{"formula": "In3PSb2(010) surface", "sg": "No. 8", "case": "13.4 Å film", "xc": "DFT-HSE06", "remark": "doubtful: it includes the strain energy of another functional's geometry", "surface energy [J/m²]": 0.5}
{"formula": "ZnCoSb", "sg": "No. 216", "case": "neutral antimony self-interstitial (Sb_{i}), 24-atom cell", "xc": "DFT-r2SCAN", "density of states within about 0.4 eV of the Fermi level [states/eV per atom]": 0.553}
{"formula": "Bi2Si2O7(110) surface", "sg": "No. 12", "case": "5.6 Å film", "xc": "DFT-HSE06", "electron affinity [eV]": 3.2}
{"formula": "BiSb2GaTe6", "sg": "No. 1", "case": "tellurium-site selenium (SeTe) (site 2 of 6), 1 in 18", "xc": "DFT-HSE06", "remark": "doubtful: the cells may differ in a second way, such as a distortion that only some of them made, so their differences needn't come from the stated change", "density of states within about 0.4 eV of the Fermi level [states/eV per atom]": 0.036}
{"formula": "Al8AgCuAu6La4", "sg": "No. 121", "xc": "DFT-PBEsol", "energy of formation [eV per atom]": -0.7}
{"formula": "PtPdSb2(10-10) surface", "sg": "No. 164", "case": "10.7 Å film", "xc": "DFT-r2SCAN", "mean distance to the nearest neighbour [Å]": 2.695, "distance between the film's outermost nuclei [Å]": 9.180, "shortest distance between two atoms [Å]": 2.675}
{"formula": "dicalcium silicate(001) surface", "sg": "No. 15", "case": "14.9 Å film", "xc": "HISS", "electron affinity [eV]": 1.9}
{"formula": "SnSi2", "sg": "No. 6", "case": "neutral tin vacancy (VSn) (site 1 of 4), 24-atom cell", "xc": "optB86b-vdW", "calculated gap between filled and empty levels [eV]": 0.000}
{"formula": "Au2Ag5", "sg": "No. 12", "xc": "DFT-PBEsol", "density of states within about 0.4 eV of the Fermi level [states/eV per atom]": 0.260}
{"formula": "vacancy-ordered double perovskite rubidium hexabromostannate", "xc": "HISS", "calculated band gap [eV]": 3.1}
{"formula": "FrHPo(010) surface", "sg": "No. 38", "case": "12.5 Å film", "xc": "HISS", "calculated band gap [eV]": 0.0}
{"formula": "Sc2CsF7", "sg": "No. 65", "case": "neutral fluorine vacancy (VF) (site 2 of 3), 30-atom cell", "xc": "DFT-PBEsol", "calculated widest gap near the Fermi level [eV]": 4.593, "calculated gap between filled and empty levels [eV]": 0.835}
{"formula": "SrP2(001) surface", "sg": "No. 14", "case": "5.9 Å film", "xc": "DFT-PBEsol", "surface energy [J/m²]": 0.6}
{"formula": "SrCa2Zn2", "case": "(100) film, about 9 Å thick (on the ordered crystal's own axes), with Ba for the outermost Ca", "xc": "DFT-PBEsol", "work function [eV]": 2.5}
{"formula": "Cu3Au-type Pt3Mn", "case": "manganese-site palladium (PdMn), 1 in 8", "xc": "MS1", "remark": "doubtful: it includes the strain energy of another functional's geometry", "substitution energy [eV]": 2.1}
{"formula": "GaPdO2", "sg": "No. 166", "xc": "DFT-PBEsol", "bulk modulus [GPa]": 187}
{"formula": "In2Ba3P4", "sg": "No. 15", "case": "phosphorus-site silicon (SiP) (site 1 of 2), 1 in 16", "xc": "DFT-HSE06", "substitution energy [eV]": 2.2}
{"formula": "CuC4N2H4Cl2", "case": "neutral chlorine vacancy (VCl) in a sheet, 26-atom cell", "xc": "DFT-PBEsol", "remark": "doubtful", "ionization potential [eV]": 4.2}
{"formula": "tin monoxide", "sg": "No. 19", "expt.": "SnO (P4/nmm): volume = 17.46 Å³/atom (diffraction)", "xc": "r²SCAN+D3(BJ)-ATM", "volume [Å³ per atom]": 19}
{"formula": "Mo2Ir3Rh3", "sg": "P-6m2", "case": "Pt substituting for Ir, 1 in 9", "xc": "DFT (LDA)", "remark": "doubtful: it includes the strain energy of another functional's geometry", "substitution energy [eV]": 0.2}
{"formula": "molybdenum monoarsenide(11-20) surface", "sg": "No. 187", "case": "10.0 Å film", "xc": "rMS-RPBEl", "remark": "doubtful: it includes the strain energy of another functional's geometry", "surface energy [J/m²]": 1.9}
{"formula": "Zn2Hf3(101) surface", "sg": "No. 123", "case": "9.5 Å film", "xc": "DFT-HSE06", "work function [eV]": 4.0}
{"formula": "V2Pt3S3Se7", "case": "neutral Pt vacancy (site 2 of 3) in a sheet, 30-atom cell", "xc": "DFT-HSE06", "calculated widest gap near the Fermi level [eV]": 1.090, "calculated gap between filled and empty levels [eV]": 1.090, "net spin moment of the cell [μB]": 4, "largest spin moment on one atom [μB]": 1.224}
{"formula": "NiCoIr2", "sg": "No. 139", "case": "cobalt-site zinc (ZnCo), 20% Zn", "xc": "DFT-PBEsol", "lattice constant a [Å]": 3.725, "lattice constant c [Å]": 7.130, "mean distance from the doped site to its 12 nearest neighbours [Å]": 2.626, "change in volume per atom [%]": 1.142}
{"formula": "Zn2AuLa3", "sg": "No. 123", "xc": "r²SCAN+SOC", "density of states within about 0.2 eV of the Fermi level [states/eV per atom]": 0.840}
{"formula": "Au2Nb", "sg": "No. 63", "case": "gold-site platinum (PtAu), 1 in 24", "xc": "DFT-HSE06", "density of states within about 0.4 eV of the Fermi level [states/eV per atom]": 0.371}
{"formula": "zinc-blende GaBi", "sg": "F-43m", "xc": "DFT-HSE06", "calculated band gap [eV]": 0.0}
{"formula": "wurtzite-stannite Cu2ZnGeS4", "sg": "Pmn21", "case": "Si substituting for S (site 1 of 3), 1 in 16", "xc": "MACE-MPA-0 (machine-learned potential)", "substitution energy [eV]": 1.8}
{"formula": "Al4As3Sb", "sg": "I212121", "case": "Sn substituting for Sb, 1 in 4", "xc": "DFT-HSE06", "calculated widest gap near the Fermi level [eV]": 0.930, "calculated gap between filled and empty levels [eV]": 0.000, "largest spin moment on one atom [μB]": 0.261}
{"formula": "ZnCdSiO4", "sg": "No. 8", "case": "neutral cadmium vacancy (VCd) (6-fold site), 28-atom cell", "xc": "DFT-r2SCAN", "largest spin moment on one atom [μB]": 0.294}
{"formula": "Pb5S3Se2", "sg": "C2/m", "xc": "PET-OMat-S (machine-learned potential)", "volume [Å³ per atom]": 28}
{"formula": "Cs2TaBrCl3I2", "sg": "Fmm2", "xc": "DFT-r2SCAN", "shear modulus (Hill average) [GPa]": 5.93, "Young's modulus (Hill average) [GPa]": 15.01, "energy of mixing from Cs2TaCl4I2 and Cs2TaBr4I2 in the I4/mmm structure [meV/atom]": 0.572, "Poisson's ratio (Hill average)": 0.265, "longitudinal speed of sound in a polycrystal [km/s]": 2.043, "transverse speed of sound in a polycrystal [km/s]": 1.155}